When tetragonal BaHf2As2 (barium hafnium arsenide) (I4/mmm) is calculated with r²SCAN+SOC, the volume is 26.0 Å3/atom. When alpha-cristobalite germania (P41212) is calculated with r2SCAN meta-GGA, the volume is 14.7 Å3/atom. When GeO2 (P42/mnm) is measured, the volume is 9.22 Å³/atom (diffraction). We ran DFT (PBEsol) on Ba4Ca2HfO8 (I4/mmm) and found that its volume is 18.6 Å3/atom. When tetragonal CuGaI4 (copper gallium iodide) (I-4) is calculated with N12 (remark: doubtful: it relaxed to a cell whose proportions differ from the given one's by over 8%), the volume is 41.0 Å3/atom. Experiment gives it a volume of 35.91 Å³/atom (diffraction). We ran DFT (PBEsol) on tetragonal silver tetrachlorogallate (AgGaCl4) (I-4) and found that its volume is 28.2 Å3/atom. We ran MACE-MPA-0 (machine-learned potential) on trigonal Zn4SSeTe2 (P3m1) and found that its volume is 25.9 Å3/atom. When MgYInCu (F-43m) is calculated with DFT (PBEsol), the volume is 20.5 Å3/atom. When tetragonal SrZrPt2 intermetallic (P4/mmm) is calculated with vdW-DF2, the volume is 23.7 Å3/atom.